DFT results

- PbGeSe$_2$ (#26): GW (G0W0 from PBEsol) calculated band gap 0.8 eV
- spinel In$_2$MgS$_4$: PBEsol+D3(BJ) calculated band gap 1.7 eV
- Rh, slab cut parallel to the (110) plane, around 8 Å in thickness: rev-vdW-DF2 calculated band gap 0.0 eV
- CdCl2 (R-3m), sheet, 2 layers: r2SCAN+D3(BJ) calculated band gap 4.4 eV [measured: bulk CdCl2 (R-3m): band gap = 6.4 eV (single crystal, near-normal-incidence reflectance)]
- purple plague (Al$_2$Au) (#225): PBEsol+D3(BJ) calculated band gap 0.0 eV [measured: band gap = 0 eV (a metal, no gap)]
- Hf2TiN3 (P-3m1): PBEsol calculated band gap 0.0 eV
- ordered InSe$_{0.5}$S$_{0.5}$ (#164): PBE0 calculated band gap 2.0 eV
- BaSb$_2$O$_6$ (#162): PBE0@PBE calculated band gap 5.2 eV
- SrS, (110) film, about 8 Å thick, with Ba for the outermost Sr: HSE06@PBE calculated band gap 3.0 eV
- K3P (P63/mmc), (0001) surface, 15.2 Å film: PBE calculated band gap 0.2 eV
- SnMgO2 (P21/m): HSE06@PBE calculated band gap 2.6 eV
- low cristobalite (SiO$_2$), (001) facet, slab thickness = 10.6 Å: HSE06@PBE calculated band gap 5.6 eV [measured: bulk SiO2 (phase not stated): band gap = 9.0 eV (indirect)]